First-principles data

Crystal  Symmetry  Case  Theory  Remark  Result  measured
AgF$_2$  Immm  -  r²SCAN+D3(BJ)  -  atomic volume 14 Å^3/atom  AgF2 (Pbca): volume = 13.80 Å³/atom (diffraction)
ScTaO$_4$  P2$_1$  applied [100]–[010] shear of +3%  DFT-LDA  -  electron band mass 2.03 m₀  -
Ni$_3$Al  I4/mmm  -  CHGNet 0.3.0 (machine-learned potential)  -  elastic constant C$_{44}$ 69.51 GPa; Poisson's ratio (Voigt–Reuss–Hill average) 0.394; polycrystalline longitudinal elastic wave velocity v$_l$ 5.571 km s⁻¹; S-wave velocity of the polycrystalline material 2.327 km s⁻¹; Debye temperature derived from elastic moduli 349.9 K  Ni3Al (Pm-3m): Poisson's ratio = 0.305 (polycrystal, 298 K), Debye temperature = 438 K (from elastic constants, Leibfried method)
Nb$_3$Cr$_2$Mo$_4$  P-3m1  -  r²SCAN  -  Voigt–Reuss–Hill shear modulus 89.88 GPa; VRH Young's modulus 238.7 GPa; elastic constant C$_{11}$ 347.3 GPa; elastic constant C$_{12}$ 160.8 GPa; elastic constant C$_{13}$ 186.1 GPa; elastic constant C$_{33}$ 322.2 GPa  -
ordered Ti$_{0.75}$Zr$_{0.25}$Ru  C2/m  -  GGA-PBEsol  without LO-TO splitting  highest-frequency Γ mode without LO–TO splitting 286 1/cm  -
Pd$_4$Ni  R-3m  NM calculation  DFT-LDA  -  computed VBM–CBM gap 0.0 eV  -
Sc$_5$TiZn$_6$  Immm  -  HSE  -  ΔE$_f$ -0.4 eV/atom  -
MoO₅P  C2/c, monoclinic  external pressure of 8 GPa  r²SCAN  -  cell length a 7.399 Å; b lattice parameter 6.718 Å; unit-cell edge length c 7.237 Å; calculated density 4.439 g/cm³; average nearest-neighbor distance 1.619 Å; longest P bond length in the first coordination shell 1.529 Å  MoO5P (P4/n) at ambient pressure: density = 4.19 g/cm³ (single crystal, X-ray density, X-ray diffraction)
In$_2$Ge$_2$S$_7$  Fd-3m  -  r²SCAN  -  atomic volume 20 Å^3/atom  -
CaO  P6$_3$/mmc  -  MS0  -  lowest photon energy hν with α ≥ 10 μm⁻¹ 4.792 eV; reflectance (589 nm) 9.987 %; refractive index n (λ = 589 nm) 1.924; 589 nm extinction coefficient 0.000; refractive index n (λ = 193 nm) 2.434; 193 nm extinction coefficient 0.621  CaO (lime, cubic, Fm-3m): refractive index = 1.837 (at 589 nm)
TaTe$_2$  P6$_3$/mmc  -  r²SCAN+rVV10  -  atomic volume 27 Å^3/atom  TaTe2 (C2/m): volume = 26.32 Å³/atom (diffraction)
ordered Mg$_{0.25}$Zn$_{0.75}$O  Pmc2$_1$  applied [010]–[001] shear of +4.5%  rigid-ion Morse (force field)  -  strain energy per atom 3.118 meV/atom; σ$_{shear}$ 1.891 GPa  -
Ca$_2$InGaN$_2$  P4mm  -  SCAN  -  atomic volume 17 Å^3/atom  -
FrLiHgTe2  I-4m2  -  GGA-PBEsol  -  electron band mass 0.09 m₀  -
SbAsTe$_3$  C2/m  -  HSE06+D3(BJ)  doubtful: it includes the strain energy of another functional's geometry  ΔE$_f$ 0.0 eV/atom  -
La2CoRu2Ni  C2/m  -  r²SCAN  -  DOS near E$_F$ (about ±0.2 eV) 0.635 states/eV per atom; spin polarization near the Fermi level -15.93 %; maximum site-projected spin moment 1.674 μ_B  -
Sr2LiAgIn4Sn2  Amm2  -  r²SCAN+SOC  -  DOS near E$_F$ (about ±0.2 eV) 0.175 states/eV per atom  -
MoIrRh3Ni3  P-4m2  -  MACE-MPA-0 (machine-learned potential)  -  ΔE$_f$ 0.0 eV/atom  -
CaSiSeO$_6$  P312  -  GGA-PBEsol  -  ΔE$_f$ -2.1 eV/atom  -
LaAlTiO$_5$  C2/c  biaxial ε$_∥$ = +1.5%, (001) plane  HSE  -  computed VBM–CBM gap 5.3 eV  -
CdZn$_4$S$_2$Se$_3$  I-4m2  -  PET-OMat-S (machine-learned potential)  -  atomic volume 23 Å^3/atom  -
NaAg2AlCl6  R3  +2.4% biaxial strain in the (10-10) plane  HSE  -  computed VBM–CBM gap 4.3 eV  -
Ca$_4$NiPd$_3$Zn$_2$  C2  -  r²SCAN+rVV10  -  DOS near E$_F$ (about ±0.2 eV) 0.412 states/eV per atom  -
RhPt$_3$  Pm-3m  biaxial ε$_∥$ = +1.2%, (001) plane  r²SCAN  -  DOS near E$_F$ (about ±0.2 eV) 1.731 states/eV per atom; mean Fermi velocity ⟨v$_F$⟩ 3.505 10⁵ m/s; strain energy per atom 3.890 meV/atom; ⟨σ$_∥$⟩ (tension positive) 3.324 GPa  -
Mg$_2$LuAu$_2$Ga$_2$  R-3m  -  PET-OMat-S (machine-learned potential)  -  atomic volume 20 Å^3/atom  -
Fe3InCd2  P4/mmm  -  r²SCAN  -  DOS near E$_F$ (about ±0.2 eV) 0.503 states/eV per atom; spin polarization near the Fermi level -47.51 %; maximum site-projected spin moment 3.064 μ_B; μ$_{orb}$ of the most magnetic element 0.052 μ_B  -
MgAl$_2$S$_4$  R-3m  -  DFT-LDA  -  elastic constant C$_{33}$ 59.67 GPa; elastic constant C$_{44}$ 15.03 GPa; Poisson's ratio (Voigt–Reuss–Hill average) 0.282  -
V$_2$CrFe  Fm-3m  applied [110]–[001] shear of +4.5%  HSE  -  DOS near E$_F$ (about ±0.2 eV) 0.205 states/eV per atom; mean Fermi velocity ⟨v$_F$⟩ 4.206 10⁵ m/s; strain energy per atom 8.162 meV/atom; σ$_{shear}$ 4.984 GPa  -
Na$_2$MgTiS$_4$  I-42m  -  DSH  -  computed smallest valence-to-conduction band gap at the same k-point 3.574 eV  -
Rb$_3$NbO$_4$  I-42m  biaxial ε$_∥$ = +3%, (100) plane  r²SCAN  -  atomic volume 25 Å^3/atom  -
CoNiGe$_2$  P2$_1$/m  -  HSE  -  computed VBM–CBM gap 0.0 eV  -
GdO$_2$  P4$_2$/mnm  -  PBEsol+SOC  -  total magnetic moment per atom 2.0 Bohr magnetons per atom  -